[rSCAN] CoRu2Cu (space group P4/mmm, no. 123) (remark: doubtful: it includes the strain energy of another functional's geometry): heat of formation = 0.3 eV/atom
[LAK] InAl4AsPSb3 (space group P1), P1 order with 80% unlike pairs (remark: doubtful: it includes the strain energy of another functional's geometry): heat of formation = -0.3 eV/atom
[DFT-PBEsol] Au2CuPO4 (space group P1, no. 1): density ρ = 7.867 g cm⁻³, average nearest-neighbor distance = 1.709 Å, unit cell dimension a = 4.624 Å, cell parameter along the b axis = 4.912 Å, c lattice constant = 5.753 Å, average distance from the P site to its 4 nearest neighbors = 1.555 Å
[r2SCAN+rVV10] ZnCdMnNbO6 (space group P1, no. 1), spin polarisation off (remark: doubtful: it includes the strain energy of another functional's geometry): energy relative to the FM-initialized state = 2130 meV per Mn atom
[DFT (r2SCAN)] ZrCoGa2 (space group Cmcm, no. 63): unit cell dimension a = 4.019 Å, cell parameter along the b axis = 9.485 Å, c lattice constant = 6.373 Å, density ρ = 7.918 g cm⁻³, average nearest-neighbor distance = 2.485 Å
[HSE06+D3(BJ)] C16H6S6 (space group C2/c, no. 15), under 1.5 GPa: average volume per atom = 11 A^3/atom; vs experiment: C16H6S6 (C2/c) at ambient pressure: volume 12.73 Å³/atom (160 K, diffraction)
[r2SCAN+rVV10] Hf2TaS2Se4 (space group P3m1, no. 156), uniaxial strain ∥ [0001]: -1.6%: average DOS within approximately ±0.2 eV of the Fermi level = 0.292 states/eV per atom, strain energy = 0.913 meV atom⁻¹, axial stress under uniaxial loading (tensile positive) = -0.714 GPa
[hybrid DFT (HSE06)] Li4TiS4 (space group I-42m, no. 121): theoretical bandgap = 3.6 eV
[r2SCAN+rVV10] Mn4FeRu3Ni4Ga4 (space group P-43m, no. 215): total magnetic moment per atom = 1.0 Bohr magnetons per atom
[GFN1-xTB (tight binding)] Ag7Ga (space group Fmmm, no. 69): lowest optical phonon frequency at Γ (imaginary shown as negative) = 51.45 1/cm
[SevenNet-0 (machine-learned potential)] Ta4SnC2Se (space group P-6m2, no. 187): lowest optical phonon frequency at Γ (imaginary shown as negative) = 35.00 1/cm
[SevenNet-l3i5 (machine-learned potential)] Sc3Ga2N5 (space group I-4m2, no. 119), in the In3Ga2N5 lattice: incompressibility = 128 GPa
[HSE06+D3] C4H12Ag2N4O8Pt (space group P21/c, no. 14), under 1 GPa: average volume per atom = 10 A^3/atom; vs experiment: C4H12Ag2N4O8Pt (P21/c) at ambient pressure: volume 10.39 Å³/atom (120 K, diffraction)
[HSE06+BSE] Na2CdBr4 (space group Cmmm, no. 65), -2.25% [001] uniaxial strain, lateral dimensions fixed: electron–hole binding energy of the lowest direct excitonic state = 0.774 eV, optical reflectivity at a wavelength of 589 nm = 11.01 %, real part of the complex refractive index at 589 nm = 1.993
[DFT (r2SCAN)] Ti4CdAu (space group Pmmn, no. 59) (remark: doubtful: it relaxed to a cell whose proportions differ from the given one's by over 8%): average volume per atom = 18 A^3/atom
[DFT (r2SCAN)] Sc9Al3N2 (space group P-3m1, no. 164), under 8 GPa (remark: doubtful: the average over energy may be far from the value at the Fermi level itself, and can even change the other way): average DOS within approximately ±0.4 eV of the Fermi level = 0.723 states/eV per atom
[r2SCAN+D3(BJ)] C3H9In (space group P42/n): lowest optical phonon frequency at Γ (imaginary shown as negative) = -96.12 1/cm
[DFT (r2SCAN)] ZrTi2Pd5 (space group P4mm, no. 99): density ρ = 9.261 g cm⁻³, average nearest-neighbor distance = 2.697 Å
[DFT (r2SCAN)] HfVCSi (space group R3m, no. 160): average volume per atom = 14 A^3/atom
[DFT (r2SCAN)] TiMo2TaSi4 (space group Pmm2, no. 25), ε_biax = +2.4% in the (100) plane, all other strains zero: average in-plane stress (σ_xx + σ_yy)/2 (tensile > 0) = 9.308 GPa
[DFT-PBEsol] Ba2MgUO6 (space group Fm-3m), +2% biaxial strain in the (111) plane: static relative permittivity = 26
[hybrid DFT (HSE06)] Cu5Zn4Tl (space group P4/mmm, no. 123) (remark: doubtful: it includes the strain energy of another functional's geometry): heat of formation = 0.0 eV/atom
[hybrid DFT (HSE06)] AgAlTiSe4 (space group I-4, no. 82): theoretical smallest valence-to-conduction band gap at the same k-point = 2.351 eV, hole effective mass (harmonic mean over directions) = 1.076 m₀
[DFT-PBEsol] FeNi (space group Pmma), on the lattice of FePd: local orbital moment on the most magnetic species = 0.077 μB
[DFT (r2SCAN)] ZrRuFeSn (space group F-43m, no. 216), in the ZrRuFeGe lattice: average nearest-neighbor distance = 2.654 Å, average distance from the Sn site to its 8 nearest neighbors = 2.654 Å
[MACE-MPA-0 (machine-learned potential)] Ni3Co3Ga2 (space group Pmmm, no. 47): incompressibility = 162 GPa
[mBEEF] HfPt6Ag (space group Cmmm, no. 65), Cmmm ordering (remark: doubtful: it includes the strain energy of another functional's geometry): heat of formation = -0.6 eV/atom
[hybrid DFT (HSE06)] YWN3 (space group Pmc21): onset of the high-absorption region (α ≥ 10/μm) = 3.361 eV, optical reflectivity at a wavelength of 589 nm = 27.32 %, real part of the complex refractive index at 589 nm = 3.190, optical constant k at λ = 589 nm = 0.000, real part of the complex refractive index at 193 nm = 2.746, optical constant k at λ = 193 nm = 1.842
[hybrid DFT (HSE06)] CdGeTeO6 (space group P312, no. 149): theoretical bandgap = 3.7 eV
[DFT-PBEsol] CuAg5 (space group Cmmm, no. 65), -1.5% (001) biaxial strain: strain energy = 2.957 meV atom⁻¹, average in-plane stress (σ_xx + σ_yy)/2 (tensile > 0) = -1.777 GPa
[DFT-PBEsol] Mn3Co4Ge (space group Cmmm) (remark: doubtful: it relaxed to a cell whose proportions differ from the given one's by over 8%): average volume per atom = 11 A^3/atom
[DFT (LDA)] Sc3CoGa3Ge2 (space group P-62m, no. 189), uniaxial strain ∥ [1-100]: -0.75%: average DOS within approximately ±0.2 eV of the Fermi level = 0.322 states/eV per atom